According to HSE06, Al1 Na1 S2 (I-42d, no. 122) (lattice parameters set to AgAlS2 values) has a calculated band gap of 4.95 eV. According to PBE0@PBE, half-Heusler LiMgSb (F-43m, no. 216) (lattice parameters set to LiMgBi values) has a calculated band gap of 2.35 eV. According to LDA, Hf1 O3 Sn1 (P21/m, no. 11) (lattice parameters set to PbHfO3 values) has a calculated band gap of 2.04 eV. According to PBEsol, Cu2 O5 S2 Sc2 Sr3 (I4/mmm, no. 139) (lattice parameters set to Sr3Sc2Cu2O5Se2 values) has a calculated band gap of 1.53 eV. When unstrained Cu2 O5 S2 Sc2 Sr3 (I4/mmm) is measured, the band gap is 3.3 eV (polycrystal, 295 K, diffuse reflectance). At the HSE06 level, In7 Pb1 Sn1 (P312, no. 149) shows a calculated band gap of 0.00 eV. At the HLE16 level, calcium hafnium oxide (R3c, no. 161) shows a calculated band gap of 5.01 eV. According to ωB97X, silver aluminum ditelluride (P-4m2, no. 115) has a calculated band gap of 5.64 eV. In the lab, AgAlTe2 (chalcopyrite, I-42d) shows a band gap of 2.2 eV. According to r2SCAN, Ba3 Cu2 O5 S2 Sc2 (I4/mmm, no. 139) has a calculated band gap of 2.02 eV. In the lab, it shows a band gap of 3.24 eV (powder, diffuse reflectance).